Computed values

With HSE, we obtain for Rh3 Y2 Zn1 [#166] a theoretical band gap of 0.00 eV.

With BEEF-vdW, we obtain for Cu1 Pt1 V1 W1 [#47] (remark: without LO-TO splitting) a top optical phonon of 229 cm-1.

Calculations on Al1 H1 O3 Sr2 [#107] (external pressure of 3 GPa) with r²SCAN yield a theoretical smallest direct gap of 4.985 eV.

Calculations on germanium oxide [#46] (uniaxial [100] strain of +2%) with LDA yield a theoretical band gap of 3.56 eV. Measurements on unstrained GeO2 (rutile, P42/mnm) find a band gap of 4.68 eV (10 K, optical absorption).

Calculations on Al4 C2 Mn1 Re3 Y2 [#69] (lattice fixed to that of Y2MnFe3Al4C2) with r²SCAN+rVV10 yield a net moment of 0.14 μB/atom.

Calculations on stannite Ag2CdSnSe4 with GAM yield a theoretical band gap of 0.00 eV.

Calculations on Zn3CdSn8 [Pm-3m] with LDA yield a volume of 24.6 Å³/atom.

Calculations on manganese aluminum [#221] (under biaxial strain of +1.6% in the (110) plane, other dimensions fixed) with LDA yield a net moment of 0.91 μB/atom.

Calculations on Ag1 Cu1 Se6 Sr2 Y2 [#38] with HSE yield a theoretical band gap of 2.07 eV.

Calculations on Cd1 Ga1 Na1 O4 Zn1 [#82] with r²SCAN+rVV10 (remark: doubtful: it relaxed to a cell whose proportions differ from the given one's by over 8%) yield a volume of 13.0 Å³/atom.

With DD-r²SCANH, we obtain for trifluorosilane [#36] a theoretical smallest direct gap of 14.31 eV.

Calculations on Na2 Pd1 S2 [#71] with r²SCAN yield a hole mass (harmonic mean over directions) of 1.199 m_e.

Calculations on Au3 Cu2 La1 [#191] with MACE-MPA-0 (machine-learned potential) yield a bulk modulus of 96 GPa.

Calculations on CsCl-type cobalt monoaluminide (applied [110]–[001] shear of +1.2%) with TM yield a density of states within about 0.2 eV of the Fermi level of 0.424 states/eV per atom, a mean Fermi velocity of 3.065 10⁵ m/s, an energy relative to the unstrained cell of 0.784 meV/atom and a shear stress of 1.959 GPa.

With mBEEF, we obtain for Bi1 Ge1 In1 S1 [#156] (remark: doubtful: it includes the strain energy of another functional's geometry) an energy of formation of -0.19 eV/atom.

With PET-OMAD-S (machine-learned potential), we obtain for ordered Mg0.2Hg0.4Zn0.4Se [#44] a lowest optical phonon at the zone centre (negative if imaginary) of 13.79 cm⁻¹.

With LDA+U, we obtain for Ca2 Mg1 O3 [#164] a mean electron mass of 0.65 m_e.

With GGA-PBEsol, we obtain for Ti4InC2P [P-6m2] an elastic constant C33 of 296.9 GPa, an elastic constant C44 of 117.1 GPa, a Poisson's ratio (Hill average) of 0.222, a longitudinal speed of sound in a polycrystal of 7.397 km/s, a transverse speed of sound in a polycrystal of 4.421 km/s and an elastic Debye temperature of 612.1 K.

With r²SCAN, we obtain for Ca3 In1 O1 [#221] (external pressure of 6 GPa) an electron-phonon coupling constant λ of 0.392 and an electrons' mean free path at 300 K of 5.241 nm.

With r²SCAN, we obtain for Mg2Cd3S5 [R-3m] (-1% biaxial strain in the (10-10) plane) a volume of 19.0 Å³/atom.

Calculations on Ca1 La2 Ru1 Y1 [#123] (lattice fixed to that of SrLa2YRu) with GGA-PBEsol yield a resistivity times mean free path, ρλ (along c) of 17.61 10⁻¹⁶ Ω m².

Calculations on ordered RbIBr0.5Cl1.5 [#160] with SG4 yield a volume of 34.8 Å³/atom.

Calculations on Nb2 Pd3 [#71] (uniaxial [010] strain of +3%) with GGA-PBEsol (remark: without LO-TO splitting) yield a top optical phonon of 204 cm-1.

With optB88-vdW, we obtain for Cd1 Pb1 Se2 [#12] a theoretical band gap of 0.17 eV.